Simulation summary

Within PBEsol, a sheet of GeSe (+1.5% biaxial strain in its plane) (remark: without LO-TO splitting) is found to have a maximum zone-center phonon frequency (no LO-TO splitting) of 242 cm-1.
As measured, unstrained TiO2 (anatase, I41/amd) has a highest zone-centre phonon of 639 cm⁻¹ (powder, Raman). anatase titania (-1% biaxial strain in the (001) plane) was studied in PBEsol (remark: without LO-TO splitting), where its maximum zone-center phonon frequency (no LO-TO splitting) equals 645 cm-1.